{"formula": "W2Y3LuO12", "sg": "P2/c", "xc": "r²SCANh", "ΔH_f [eV per atom]": -3.31}
{"formula": "Al2FeCr", "sg": "Fm-3m", "xc": "r2SCAN", "ΔH_f [eV per atom]": -0.19}
{"formula": "KC4N3", "sg": "P-1", "xc": "r2SCAN", "ΔH_f [eV per atom]": 0.09}
{"formula": "TcNdB2O8", "sg": "P21/c", "case": "non-spin-polarized", "xc": "r²SCAN+rVV10", "ΔH_f [eV per atom]": -2.46}
{"formula": "FeLiO2", "sg": "C2/m", "xc": "r²SCAN+U", "ΔH_f [eV per atom]": -1.92, "observed": "FeLiO2 (alloy, Fm-3m): formation enthalpy -750.7 kJ/mol (solution calorimetry)"}
{"formula": "KTaS3", "sg": "Pnma", "xc": "r²SCAN+rVV10", "ΔH_f [eV per atom]": -1.32}
{"formula": "NbSnS2", "sg": "P63/mmc", "xc": "PBE", "ΔH_f [eV per atom]": -0.90}
{"formula": "HfSrF6", "sg": "P-31c", "xc": "HSE06", "ΔH_f [eV per atom]": -4.02}
{"formula": "Fe2CeB2C", "sg": "I4/mmm", "xc": "r2SCAN", "ΔH_f [eV per atom]": -0.34}
{"formula": "Tl3NO3Br2", "sg": "Amm2", "xc": "r²SCAN+rVV10", "ΔH_f [eV per atom]": -0.76}
{"formula": "NaLaC2O6", "sg": "Pmc21", "xc": "PBE", "ΔH_f [eV per atom]": -2.13}
{"formula": "Ti2AlRbO6", "sg": "C2/m", "xc": "r²SCAN+rVV10", "ΔH_f [eV per atom]": -3.20}
{"formula": "Si(BO3)Cl", "sg": "P-3", "xc": "r²SCAN+rVV10", "ΔH_f [eV per atom]": -2.48}
{"formula": "Zn3Pt2Ba", "sg": "P6/mmm", "case": "non-spin-polarized", "xc": "r2SCAN", "ΔH_f [eV per atom]": -0.60}
{"formula": "Pt2La5Te", "sg": "I4/mcm", "xc": "PBE", "ΔH_f [eV per atom]": -0.96}
{"formula": "Mg2Sr", "sg": "Fd-3m", "xc": "r2SCAN", "ΔH_f [eV per atom]": -0.11, "observed": "Mg2Sr (P63/mmc): formation enthalpy -21.4 kJ/mol, or -0.0738 eV per atom"}